Calculated properties

MnFeNi6 (P4/mmm) (+3.6% uniaxial strain along [001], other dimensions held) was studied in DFT-PBE, where its net magnetic moment μ equals 1.24 μ_B/atom.
Within DFT-PBE, trigonal VSnS2Se2 (P3m1, #156) is found to have a net magnetic moment μ of 0.18 μ_B/atom.
half-Heusler TbNiSb (F-43m) was studied in HSE03, where its net magnetic moment μ equals 2.00 μ_B/atom.
Within vdW-DF-C09, monoclinic Mg3CuO4 (C2/m, #12) is found to have a net magnetic moment μ of 0.12 μ_B/atom.
A nanosheet of HfVSe2Te2 (-1% uniaxial strain along the shortest lattice vector) was studied in DFT-PBEsol, where its net magnetic moment μ equals 0.23 μ_B/atom.
lacunar spinel Mo4AlS8 (F-43m, #216) was studied in DFT-PBEsol, where its net magnetic moment μ equals 0.04 μ_B/atom.
Within DFT (LDA), trigonal Fe3PdPtNi (P3m1, #156) (fixed Fe3CoPtNi cell) (remark: doubtful) is found to have a net magnetic moment μ of 1.52 μ_B/atom.
Within DFT-r2SCAN, orthorhombic HfVAsP (Imm2, #44) is found to have a net magnetic moment μ of 0.24 μ_B/atom.
Within PBE+D3(BJ), trigonal NbReSSe3 (P3m1, #156) is found to have a net magnetic moment μ of 0.03 μ_B/atom.
A nanosheet of NiCrS2Br2 was studied in AM05, where its net magnetic moment μ equals 0.46 μ_B/atom.
MnTe (P63/mmc) (+0.75% shear strain between [0001] and [1-100]) was studied in DFT-PBEsol, where its net magnetic moment μ equals 0.00 μ_B/atom.
orthorhombic FeCoPdNi (Pmmm, #47) was studied in DFT-PBE, where its net magnetic moment μ equals 1.39 μ_B/atom. In the lab, FeCoPdNi (alloy, Fm-3m) shows a saturation moment per atom of 1.453 μB (50 K, isothermal magnetization).
Within DFT-PBEsol, orthorhombic Fe3CoPt4Mn4 (Pmm2, #25) is found to have a net magnetic moment μ of 2.17 μ_B/atom.
tetragonal Ba2TiFeO6 (P4/mmm, #123) was studied in DFT-HSE06, where its net magnetic moment μ equals 0.40 μ_B/atom.
Within vdW-DF, monoclinic MnFePt (Cm, #8) is found to have a net magnetic moment μ of 0.00 μ_B/atom.
Cu2Sb-type MnAlGe was studied in DFT (LDA), where its net magnetic moment μ equals 0.55 μ_B/atom. Measurements on MnAlGe (P4/nmm) find a saturation moment per atom of 0.567 μB (Cu2Sb type, spontaneous moment).